With rigid-ion Morse (force field), we obtain for SnCa2O4 (Pbam) (-1% axial strain in the [001] direction) (remark: without LO-TO splitting) a top zone-centre optical mode of 726 1/cm.
Calculations on L12 Cu3Au (Pm-3m) with EAM (force field) (remark: without LO-TO splitting) yield a top zone-centre optical mode of 223 1/cm.
Calculations on Mo2Se3Te (P3m1) (-1.5% biaxial strain in the (0001) plane) with PBE+D3(BJ) (remark: without LO-TO splitting) yield a top zone-centre optical mode of 347 1/cm.
With PET-OMat-S (machine-learned potential), we obtain for NbVO4 (P-4m2) (remark: without LO-TO splitting) a top zone-centre optical mode of 652 1/cm.
Calculations on MoMgCd2O6 (I4/m) with PET-OMat-S (machine-learned potential) (remark: without LO-TO splitting) yield a top zone-centre optical mode of 797 1/cm.
In experiments on unstrained SiO2 (P3221), the highest zone-centre phonon is 1157 cm⁻¹ (1.5 K, infrared reflectivity fit). Calculations on alpha-quartz SiO2 (P3221) (biaxially strained by -1% in the (0001) plane) with PBE (remark: without LO-TO splitting) yield a top zone-centre optical mode of 1134 1/cm.
With PBEsol, we obtain for δ-CuTi (+2.4% axial strain in the [100] direction) (remark: without LO-TO splitting) a top zone-centre optical mode of 243 1/cm.
With LDA, we obtain for Sn2NbS6 (P-3m1) (remark: without LO-TO splitting) a top zone-centre optical mode of 376 1/cm.